Computed values

When CuSn3 (C2/m) (at 6 GPa) is calculated with DFT-PBEsol, the N(E) within ~0.2 eV of EF is 0.432 states/eV per atom. When C1 Si1 Ti2 (No. 59) is calculated with DFT-PBE, the E_f is -0.59 eV/atom. We ran vdW-DF2 on CaF2-type CoSi₂ (remark: without LO-TO splitting) and found that its highest-frequency Γ mode without LO–TO splitting is 308 cm⁻¹. In experiments on unstrained InN (P63mc), the volume is 15.39 Å³/atom (diffraction). When zinc-blende InN (+2% strain applied along the [111] axis) is calculated with DFT-PBE, the volume is 16.2 Å³/atom.